Calculated properties

With r2SCAN meta-GGA, we obtain for NbTi5C6(10-1) surface in C2/m an E_vac − EF of 4.20 eV. Calculations on beryllium aluminium oxide in Fd-3m with r2SCAN meta-GGA yield a mean atomic volume of 8.1 A^3/atom. When BeAl2O4 (Pnma) is measured, the volume is 8.14 Å³/atom (diffraction). Calculations on GaCs2Sb2 in Pnma with r²SCAN+rVV10 yield a total magnetic moment per atom of 0.00 μ_B/atom. With HSE06 hybrid DFT, we obtain for Mg3Pb4Tl2Ge4S16 in I-42d a calculated lowest direct bandgap of 3.12 eV, a calculated density of 4.90 g/cc and an E_compound − E_competing phases of 27 meV per atom. With r²SCAN+rVV10, we obtain for BeYSi2 in Cmcm a calculated density of 3.99 g/cc, an E_compound − E_competing phases of 118 meV per atom, an E_coh of 4.93 eV atom⁻¹ and a DOS(EF) of 0.32 per eV per atom. Calculations on TlBaLaSc2Se2S4 in Cmmm with Boltzmann equation in the hybrid HSE06 yield an off-diagonal share of the phonon thermal conductivity at 300 K calculated with HSE06 of 27 %, a max-to-min anisotropy ratio of the phonon thermal conductivity at 300 K from HSE06 BTE calculations of 2.52, a lowest directional lattice thermal conductivity at 300 K from the Boltzmann transport equation with HSE06 of 0.53 W m-1 K-1, an average frequency-normalised phonon broadening at 300 K at the HSE06 level of 6.7 % and an average κL at 300 K (HSE06, BTE) of 1.06 W m-1 K-1. With r2SCAN meta-GGA, we obtain for TaBaN2 in P4/nmm a calculated density of 8.34 g/cc, an E_compound − E_competing phases of 151 meV per atom, an E_coh of 6.07 eV atom⁻¹ and a DOS(EF) of 0.45 per eV per atom. Calculations on NiMnF6 in R-3 (temperature: 300) with Boltzmann equation in the hybrid HSE06 yield a phonon ⟨Γ/ω⟩ at 300 K (HSE06, BTE) of 2.44 % and a coherence (tunnelling) conductivity normalised to total κL at 300 K (HSE06 + BTE) of 4.67 %. With an optimally tuned hybrid (PBE-based), we obtain for PtGeIrAsS2 in Pca21 a tuned short-range exact-exchange mixing parameter of 19.1 % and a Wannier spread Ω of the orbital used for tuning of 4.58 Å². With r2SCAN meta-GGA, we obtain for Ti5C4H in C2/m a formation energy from the elements of -0.95 eV atom⁻¹. With r2SCAN meta-GGA, we obtain for IrAuS2 in R-3m a total magnetic moment per atom of 0.00 μ_B/atom. Calculations on AlAgP2S6(0001) surface in P-31c with r²SCAN+rVV10 yield an IP of 6.07 eV. With strained cells' levels (r²SCAN, without spin-orbit coupling), we obtain for Bi2Al2NaRbSb6 in Pmn21 (temperature: 600, bands: hse06, carriers: electrons, doping: 19) a CBM deformation potential E_def of 2.8 eV. Calculations on TiTaIrPtGe2 in Pmc21 with Boltzmann equation in r²SCAN yield a r2SCAN BTE coherent share of κ_lat at 300 K of 2.35 % and a r2SCAN BTE mode-averaged phonon linewidth normalized by frequency at 300 K of 1.12 %. Calculations on K3AgO in Pm-3m with r2SCAN meta-GGA yield a mean atomic volume of 29.7 A^3/atom. Calculations on SnGe2O6 in P42/mnm (temperature: 300, grain: 20) with r2SCAN meta-GGA yield a c-axis phonon thermal conductivity κph at T = 300 K (Boltzmann transport equation, r²SCAN meta-GGA) of 28.01 W m-1 K-1. With r2SCAN meta-GGA, we obtain for Mo3C2 in R-3c a calculated density of 8.86 g/cc, an E_compound − E_competing phases of 75 meV per atom, an E_coh of 6.49 eV atom⁻¹ and a DOS(EF) of 0.75 per eV per atom. With r2SCAN meta-GGA, we obtain for In2AgCa6(110) surface in P42/mnm a surface energy σ of 0.60 J m⁻². Calculations on LiRu7Rh4 in P-6m2 with DFT (PBEsol) yield a mean atomic volume of 13.4 A^3/atom. With r²SCAN, for the best-conducting or the mean polarisation, we obtain for Al4Ag6BaGe2O12 in C2/m a photon energy for an interband contribution of 1 to the imaginary permittivity (light polarized along the best-conducting direction or polarization-averaged) of 3.76 eV and an energy of the first plasmon for the polarisation of highest conductivity or averaged over polarisations of 2.15 eV. With HSE06 hybrid DFT, we obtain for Ca6CBi2 in Fm-3m a calculated electronic band gap of 0.75 eV. With r2SCAN meta-GGA, we obtain for HfZrCu in P4/nmm a formation energy from the elements of -0.14 eV atom⁻¹. With r2SCAN meta-GGA, we obtain for FeNiGe2P6 in C2 a calculated density of 4.72 g/cc, an E_compound − E_competing phases of 172 meV per atom, an E_coh of 3.89 eV atom⁻¹ and a DOS(EF) of 0.27 per eV per atom. With r²SCAN+U, we obtain for bismuth iron chromium oxide in P21 a site magnetic moment (max.) of 3.92 Bohr magnetons, a μ_0M_s of 0.00 T and a FM stabilisation energy against the most favourable competing order of -57 meV per magnetic atom.